HfZr3Ti3In (space group P3m1, trigonal) by SOGGA => density of electronic states g(E) within roughly 0.4 eV on either side of the Fermi level 1.120 states/eV per atom
Ba5SrLa2In8 (space group I4/mmm, tetragonal) by PBEsol => volume 34.1 Å³/atom
Sr3Al2Cd4 (space group C2/m, monoclinic) by LDA => heat of formation -0.35 eV per atom
C5H6N2S4 (space group P-1, triclinic), at p = 6 GPa by LDA (remark: doubtful: the gap is so narrow that the bands may be crossed or inverted) => calculated smallest direct gap 0.535 eV
Hf3Sn (space group Pm-3m, cubic) by PBEsol => heat of formation -0.30 eV per atom
Pd6Si (space group P4/mmm, tetragonal) by LDA => density of electronic states g(E) within roughly 0.2 eV on either side of the Fermi level 0.596 states/eV per atom
Ba2SrCl6 (space group P-62m, hexagonal) by vdW-DF3-opt2 => hole effective mass (harmonic mean over directions) 1.173 m_0, shear modulus (VRH average) 19.06 GPa, Hill Young's modulus EH 49.49 GPa, elastic tensor component C11 67.26 GPa, elastic tensor component C12 32.58 GPa
Ge3Sn3Se4Te2 (space group C2/m, monoclinic) by r²SCAN => mass per unit volume 5.859 g/cc, mean distance to the closest neighbouring atom 2.835 Å, a 13.34 Å, b-axis lattice constant 5.999 Å, unit-cell parameter c 8.481 Å, interaxial angle β in the conventional cell 106.9 degrees
Bi2LaInO6 (space group R3) by HSE06 => photon energy at which the absorption coefficient reaches 10 μm⁻¹ 4.481 eV, optical reflectance for 589 nm light 13.77 %, refractive index n (λ = 589 nm) 2.180, extinction coefficient k at 589 nm 0.000, refractive index n (λ = 193 nm) 2.250, extinction coefficient k at 193 nm 1.086
NaPb4Ta3O12 (space group Im-3m, cubic), at the lattice parameters of NaBa4Ta3O12 by PBEsol => electron effective mass 0.26 m_0
AgCu2AlTe4 (space group I-42m, tetragonal) by HSE06 => calculated VBM–CBM gap 0.00 eV
TiNiB (space group P-3m1, trigonal) by MACE-MPA-0 (machine-learned potential) => volume 11.1 Å³/atom
InAl4NAs4 (space group R3m, rhombohedral) by PBEsol => volume 21.2 Å³/atom
cubic In2Ge2O7 by r²SCAN => hole effective mass (harmonic mean over directions) 1.877 m_0
Pt6PbAl (space group P4/mmm) by SCAN => density of electronic states g(E) within roughly 0.2 eV on either side of the Fermi level 0.442 states/eV per atom
Fe7Pt (space group Pmmm, orthorhombic) by v2-sregTM => density of electronic states g(E) within roughly 0.2 eV on either side of the Fermi level 0.597 states/eV per atom, spin polarization around the Fermi energy -24.61 %, max. atomic spin moment ms 2.812 Bohr magnetons
HfSe3 (space group P2_1/m, monoclinic), uniaxial strain ε = -0.75% along [010] by HSE06+D3 => a 5.373 Å, b-axis lattice constant 3.682 Å, unit-cell parameter c 9.624 Å, mass per unit volume 7.307 g/cc, mean distance to the closest neighbouring atom 2.518 Å, shortest bond length from Se to its first coordination sphere 2.344 Å; vs measured: HfSe3 (P21/m): a = 5.379 Å (295 K, powder X-ray diffraction, on the paper's own axes)
CaPbP2O8 (space group C2/c) by PBEsol => volume 13.3 Å³/atom
C12H10Cl2HgN2O4 (space group P-1) by SevenNet-0+D3(BJ) (machine-learned potential) (remark: doubtful: it relaxed to a cell whose proportions differ from the given one's by over 8%) => volume 11.6 Å³/atom; vs measured: volume = 11.63 Å³/atom (298 K, diffraction)
CoPt4Ni3 (space group I4/mmm), at 1.5 GPa by TPSS => net spin moment 0.69 μB per atom
SrMoS3 (space group Pm-3m), at 6 GPa by HSE03 => volume 20.1 Å³/atom
K2NiF4-type La2NiO4, uniaxial strain ε = +4.5% along [001] by r²SCAN (remark: not the ground state) => max. atomic spin moment ms 1.608 Bohr magnetons, stress along the uniaxial loading direction (positive for tension) 8.379 GPa; vs measured: unstrained La2NiO4 (P42/ncm): ordered moment = 1.7 μB (for Ni, roughly)
Ti2Sn (space group P6_3/mmc, hexagonal) by PBEsol => elastic tensor component C33 268.8 GPa, elastic tensor component C44 54.30 GPa, Poisson's ratio νH in the Hill approximation 0.280, polycrystalline P-wave velocity 5.620 km s⁻¹, transverse sound velocity vt of the polycrystalline aggregate 3.108 km s⁻¹, Debye characteristic temperature from elastic data 395.7 K
ZrCo5 (space group F-43m, cubic), uniaxial strain ε = -3.6% along [111] by EAM (force field) => volume 12.4 Å³/atom
FeS2I (space group C2/m), +4.5% biaxial strain in the (001) plane, other dimensions held by PBEsol => mean distance to the closest neighbouring atom 2.418 Å, shortest bond length from Fe to its first coordination sphere 2.322 Å, longest Fe–X distance (X = first-shell neighbor) 2.324 Å
TaAu2Pd (space group Pmmn, orthorhombic), at the lattice parameters of TaPt2Pd by PBEsol => calculated VBM–CBM gap 0.00 eV
C6H16CoN10O8 (space group P-1), +1.2% biaxial strain in the (001) plane by rVV10 => max. atomic spin moment ms 2.601 Bohr magnetons, strain-induced change in total energy 0.301 meV per atom, average in-plane stress (σxx + σyy)/2 (tensile > 0) 0.454 GPa
Sr3BiO6 (space group R-3, rhombohedral), uniaxial strain ε = +1% along [0001] by r²SCAN+D3(BJ) (remark: doubtful: the average over energy may be far from the value at the Fermi level itself, and can even change the other way) => density of electronic states g(E) within roughly 0.2 eV on either side of the Fermi level 1.160 states/eV per atom
Ti4Pd3Au (space group Pm, monoclinic) by MACE-MPA-0 (machine-learned potential) => heat of formation -0.48 eV per atom
NbPt2SSe5 (space group P3m1, trigonal) by SevenNet-0 (machine-learned potential) (remark: doubtful: it includes the strain energy of another functional's geometry) => heat of formation -0.53 eV per atom
NbAu (space group P4/mmm, tetragonal), (001) in-plane biaxial strain of +2%, no out-of-plane cell relaxation by HISS => density of electronic states g(E) within roughly 0.2 eV on either side of the Fermi level 0.516 states/eV per atom, mean Fermi velocity ⟨vF⟩ 7.170 10⁵ m/s, strain-induced change in total energy 18.95 meV per atom, average in-plane stress (σxx + σyy)/2 (tensile > 0) 8.247 GPa
CuFe3PtNi (space group Pmm2), at 2.5 GPa by r²SCAN => density of electronic states g(E) within roughly 0.2 eV on either side of the Fermi level 0.524 states/eV per atom, spin polarization around the Fermi energy -46.96 %, max. atomic spin moment ms 2.965 Bohr magnetons